{"compound": "ZnIn5", "space_group": "R32", "system": "+1% biaxial strain in the (0001) plane", "method": "DFT-PBEsol", "cell volume per atom [Å³ per atom]": 24.4}
{"compound": "LaBi2FeO6", "space_group": "R3", "method": "PET-OMat-S (machine-learned potential)", "remark": "without LO-TO splitting", "highest Γ-point phonon frequency [cm-1]": 553}
{"compound": "Ge₂BiGaTe₅", "space_group": "P3m1", "system": "P3m1 order with 30% unlike pairs", "method": "rev-vdW-DF2", "cell volume per atom [Å³ per atom]": 29.1}
{"compound": "MgCu₃O₄", "space_group": "P-43m", "system": "at 8 GPa", "method": "DFT-PBE", "a [Å]": 4.478, "crystal density [g/cc]": 5.159, "average nearest-neighbor distance [Å]": 1.938, "minimum distance from O to its nearest neighbors [Å]": 1.936, "maximum first-shell O–neighbour separation r_max [Å]": 1.947, "ΔV/V [%]": -5.307}
{"compound": "CaPbHf₂O₆", "space_group": "P4/mmm", "method": "DFT-PBEsol", "theoretical smallest direct gap [eV]": 3.035}
{"compound": "KLaTi2O6", "space_group": "Amm2", "method": "DFT-r2SCAN", "remark": "without LO-TO splitting", "highest Γ-point phonon frequency [cm-1]": 745}
{"compound": "ordered Sc₀.₅Al₀.₅N", "space_group": "P3m1", "system": "-2.4% uniaxial strain along [11-20]", "method": "DFT-PBEsol", "ε(0)": 11.5}
{"compound": "Ti2BiAlO6", "space_group": "P4/mmm", "method": "DFT-PBEsol", "formation energy [eV per atom]": -2.18}
{"compound": "ReFe3Ge8", "space_group": "C222", "method": "DFT-r2SCAN", "remark": "doubtful: it includes the strain energy of another functional's geometry", "formation energy [eV per atom]": 0.13}
{"compound": "HfZr₂SiO₈", "space_group": "C2/m", "system": "-3% uniaxial strain along [100]", "method": "DFT-PBEsol", "average electron effective mass [m0]": 0.66}
{"compound": "Gd₁₁Pd₄Zn₉", "space_group": "Cmmm", "method": "PBE+U", "a [Å]": 14.10, "b-axis lattice constant [Å]": 21.16, "unit-cell parameter c [Å]": 3.705}
{"compound": "Pb₆SSe₅", "space_group": "Cm", "method": "PBE0", "theoretical E_gap [eV]": 2.37}
{"compound": "ScLuO₃", "space_group": "C2/m", "method": "DFT-PBE", "orientationally averaged effective hole mass (harmonic average) [m0]": 1.681}
{"compound": "elemental selenium", "space_group": "P3₁21", "method": "PET-OMAD-S+D3(BJ) (machine-learned potential)", "cell volume per atom [Å³ per atom]": 22.4, "measured": "volume = 27.26 Å³/atom (diffraction)"}
{"compound": "ordered W₀.₅Mo₀.₅Ge₀.₅Si₁.₅", "space_group": "Cm", "system": "+4.5% uniaxial strain along [100]", "method": "PET-OMat-S (machine-learned potential)", "strain-induced change in total energy [meV per atom]": 29.56, "axial stress under uniaxial loading (tensile positive) [GPa]": 14.38}
{"compound": "Ta₃AlC₂ MAX phase", "system": "+2% biaxial strain in the (0001) plane", "method": "PET-OMAD-S (machine-learned potential)", "cell volume per atom [Å³ per atom]": 13.4, "measured": "unstrained Ta3AlC2 (P63/mmc): volume = 13.18 Å³/atom (293 K, diffraction)"}